PET-OMat-S (machine-learned potential) predicts that trizinc diphosphide (Zn<sub>3</sub>P<sub>2</sub>) (Pn-3m) has a volume of 18.7 Å³/atom. In experiments on Zn3P2 (P42/nmc), the volume is 18.59 Å³/atom (diffraction).

GGA-PBE predicts that Al<sub>2</sub>NiTi (Fm-3m) (4.5 GPa) (remark: doubtful) has a largest spin moment on one atom of 0.002 μB.

MACE-MPA-0 (machine-learned potential) gives Co<sub>5</sub>Ru<sub>3</sub> (Pmm2) (remark: without LO-TO splitting) a highest zone-center phonon frequency of 211 cm-1.

LDA gives Bi<sub>6</sub>YNa (P4/mmm) (+2.25% [001] uniaxial strain) a volume of 28.6 Å³/atom.

r²SCAN predicts that wurtzite boron nitride has a calculated smallest direct gap of 9.003 eV. Measurements on BN (hexagonal layered, P63/mmc) find a smallest direct gap of 6.36 eV (film, 300 K, photocurrent excitation spectroscopy).

optB88-vdW predicts that PtS (P42/mmc) (-1% biaxial strain in the (001) plane) has a lowest optical phonon at the zone centre (negative if imaginary) of 99.30 cm⁻¹.

r²SCAN gives Mo<sub>4</sub>Ru<sub>2</sub>NbHf (P4/mmm) a volume of 15.9 Å³/atom.

r²SCAN gives NbTiSr<sub>2</sub>O<sub>6</sub> (P4/mmm) (under uniaxial strain of +2.4% in the [110] direction, other dimensions fixed) a density of states within about 0.2 eV of the Fermi level of 0.207 states/eV per atom, an energy relative to the unstrained cell of 6.649 meV/atom and a uniaxial stress, positive in tension of 7.304 GPa.

r²SCAN gives a freestanding sheet of SnSb<sub>2</sub>Te<sub>4</sub> (biaxial strain ε<sub>∥</sub> = +3%) (remark: doubtful: the k-points may have missed a band edge, or a crossing of bands) an ionization energy of 5.25 eV.

GGA-PBE gives PbSi<sub>4</sub>Ge<sub>5</sub> (Cm) a formation energy of 0.11 eV/atom.

GGA-PBEsol gives CuCrS2 (R3m) (+2% biaxial strain in the (0001) plane, other dimensions held) a largest spin moment on one atom of 2.858 μB, an energy relative to the unstrained cell of 7.752 meV/atom and a mean in-plane stress, positive in tension of 4.034 GPa. Measurements on unstrained CuCrS2 (R3m) find an ordered moment of 2.37 μB (for Cr, by neutron diffraction).

GW (G₀W₀@PBE) predicts that hafnium dioxide (HfO<sub>2</sub>) (P4<sub>2</sub>/nmc) (-2% [001] uniaxial strain) has a calculated smallest direct gap of 6.183 eV. In the lab, unstrained HfO2 (phase not stated) shows a smallest direct gap of 5.9 eV.

revTPSS predicts that diamond (carbon) has a Poisson's ratio (Hill average) of 0.077, a Vickers hardness (empirical estimate) of 78.57 GPa, a longitudinal speed of sound in a polycrystal of 17.92 km/s, a transverse speed of sound in a polycrystal of 12.13 km/s and an elastic Debye temperature of 2214 K. In experiments on it, the Poisson's ratio is 0.07 (diamond, CVD), the Vickers hardness is 10000 kgf/mm², or 98.067 GPa (diamond, natural), the longitudinal speed of sound is 18500 m/s, or 18.5 km/s (diamond), the transverse speed of sound is 12300 m/s (diamond) and the Debye temperature is 1860 K (diamond, approximate).

GGA-PBE predicts that Ni<sub>7</sub>Nb<sub>2</sub>Ta<sub>4</sub> (R-3m) has a largest spin moment on one atom of 0.000 μB.

GGA-PBEsol predicts that ordered HgS0.25Se0.25Te0.5 (Cm) has a density of 7.865 g/cm³, a mean distance to the nearest neighbour of 2.643 Å, a lattice constant a of 14.72 Å, a lattice constant b of 4.432 Å, a lattice constant c of 7.679 Å and a β of the conventional cell of 100.1 °.

GGA-PBEsol gives NbTaAg<sub>2</sub>O<sub>6</sub> (R3) (ε<sub>biax</sub> = +2.4% in the (0001) plane) a lattice constant a of 5.607 Å, a lattice constant c of 13.47 Å, a density of 7.953 g/cm³, a mean distance to the nearest neighbour of 2.035 Å, a shortest distance from Ag to its first shell of neighbours of 2.441 Å and a longest distance from Ag to its first shell of neighbours of 2.449 Å.

GGA-PBEsol predicts that Li2SnCl6 (Fm-3m) (remark: doubtful) has a hole mass (harmonic mean over directions) of 1.238 m_e.

LDA gives Nb<sub>3</sub>C<sub>2</sub> (P6<sub>3</sub>/mmc) (remark: doubtful: it includes the strain energy of another functional's geometry) a formation energy of -0.41 eV/atom.

SevenNet-l3i5 (machine-learned potential) predicts that Cr<sub>2</sub>TiHfN<sub>4</sub> (P2/m) has a lowest optical phonon at the zone centre (negative if imaginary) of -77.70 cm⁻¹.

PBE0@PBE predicts that Zn<sub>4</sub>GeSiO<sub>8</sub> (I-4) has a calculated band gap of 5.04 eV.

LDA predicts that Sb2Se3 (Pnma) (+1.5% uniaxial strain along [010], other dimensions held) has a calculated band gap of 0.67 eV. When unstrained Sb2Se3 (Pnma) is measured, the band gap is 1.15 eV.

GGA-PBEsol predicts that Al<sub>2</sub>MgCGe (P3m1) (4.5 GPa) has a density of states within about 0.2 eV of the Fermi level of 0.196 states/eV per atom.

vdW-DF-cx gives hexagonal nickel(II) selenide (ε<sub>biax</sub> = +2% in the (11-20) plane) a volume of 15.6 Å³/atom. When unstrained NiSe (P63/mmc) is measured, the volume is 15.55 Å³/atom (diffraction).

PET-MAD-S 1.6 (machine-learned potential) predicts that TiWSn4 (Fdd2) has a lowest optical phonon at the zone centre (negative if imaginary) of 53.70 cm⁻¹.